{"compound": "K2MnCl6", "space_group": "Fm-3m", "lab value": "volume 24.92 Å³/atom (diffraction)", "method": "r2SCAN+U", "average volume per atom [Å^3/atom]": 25.4}
{"compound": "rhombohedral As₂O₇Zr", "space_group": "R3̄, #148", "method": "GGA-PBE", "average volume per atom [Å^3/atom]": 18.1}
{"compound": "hexagonal Ba₂CrMoO₆", "space_group": "P6₃mc, #186", "method": "r²SCAN", "calculated minimum direct band gap [eV]": 0.10}
{"compound": "2H-BaMnO₃", "space_group": "P6₃/mmc, #194", "lab value": "ordered moment 1.31 μB (for Mn, 1.7 K, neutron powder diffraction)", "method": "r2SCAN+U+rVV10", "maximum atomic magnetic moment μ_max [Bohr magnetons]": 2.52, "magnetization [T]": 0.00, "magnetic energy difference ΔE = E_other − EFM (lowest-energy other order) [meV per magnetic atom]": -113}